r2SCAN0 run on potassium triniobate in Cmcm, orthorhombic finished: V/N = 14.9 Å³/atom; vs observed: volume = 14.91 Å³/atom (diffraction)
revPBE+D3 run on CuNb3O8 in P21/c finished: V/N = 11.6 Å³/atom; vs observed: volume = 11.67 Å³/atom (diffraction)
GGA-PBEsol run on chromium(II) chloride in Pnnm, orthorhombic finished: V/N = 21.6 Å³/atom; vs observed: volume = 22.88 Å³/atom (diffraction)
r2SCAN+D3 run on Ba5Ta4O15 in P-3m1 finished: V/N = 14.2 Å³/atom; vs observed: volume = 14.23 Å³/atom (diffraction)
optB88-vdW run on Ga2SnGeS6 in Fdd2 finished: V/N = 24.2 Å³/atom; vs observed: volume = 23.79 Å³/atom (298 K, diffraction)
revPBE run on DyCuGe in P63mc finished: V/N = 19.5 Å³/atom
revPBE+D3 run on o-lithium borohydride finished: V/N = 7.7 Å³/atom
GGA-PBE run on lead bismuth selenide Pb7Bi4Se13 in C2/m, monoclinic finished: V/N = 30.4 Å³/atom; vs observed: volume = 28.43 Å³/atom (100 K, diffraction)
PBE+D3 run on L10 FePt in P4/mmm finished: V/N = 13.5 Å³/atom; vs observed: volume = 13.70 Å³/atom (diffraction)
revTPSS run on rock-salt potassium fluoride finished: V/N = 19.6 Å³/atom; vs observed: volume = 19.11 Å³/atom (diffraction)
r²SCAN run on barium bismuth indium sulfide Ba2BiInS5 in Cmc2_1, orthorhombic finished: V/N = 27.8 Å³/atom; vs observed: volume = 27.36 Å³/atom (293 K, diffraction)
rev-vdW-DF2 run on rubidium-intercalated graphite (RbC8) finished: V/N = 13.4 Å³/atom
optB86b-vdW run on neighborite (sodium magnesium fluoride) finished: V/N = 11.4 Å³/atom; vs observed: volume = 11.23 Å³/atom (225 K, diffraction)
MS2 run on K3Ta2AsSe11 in Cc, monoclinic finished: V/N = 28.6 Å³/atom; vs observed: volume = 27.78 Å³/atom (diffraction)
rev-vdW-DF2 run on eta′-Cu6Sn5 finished: V/N = 18.1 Å³/atom; vs observed: volume = 17.78 Å³/atom (diffraction)
LDA run on barium europium zinc oxide BaEu2ZnO5 in Pnma, orthorhombic finished: V/N = 13.7 Å³/atom; vs observed: volume = 14.48 Å³/atom (diffraction)
revPBE+D3 run on spinel germanium nitride finished: V/N = 10.0 Å³/atom
MS2 run on Ta-Pt compound TaPt3 in P2_1/m, monoclinic finished: V/N = 15.3 Å³/atom; vs observed: volume = 15.35 Å³/atom (diffraction)
revTPSS run on Hf-Au compound Hf2Au in I4/mmm, tetragonal finished: V/N = 19.9 Å³/atom; vs observed: volume = 20.19 Å³/atom (diffraction)
r2SCAN+D4 run on SrZrO3 in Pnma finished: V/N = 13.8 Å³/atom; vs observed: volume = 13.79 Å³/atom (diffraction)
r²SCAN run on GdCOB in Cm, monoclinic finished: V/N = 12.5 Å³/atom; vs observed: volume = 12.49 Å³/atom (diffraction)
r2SCAN+rVV10 run on alpha-AgGaO2 in R-3m finished: V/N = 11.8 Å³/atom; vs observed: AgGaO2 (Pna21): volume = 13.59 Å³/atom (293 K, diffraction)
revTPSS run on C15 ZrV2 in Fd-3m, cubic finished: V/N = 16.1 Å³/atom; vs observed: volume = 17.15 Å³/atom (diffraction)
GGA-PBE run on MnSO4 in Cmcm finished: V/N = 12.6 Å³/atom; vs observed: volume = 12.09 Å³/atom (diffraction)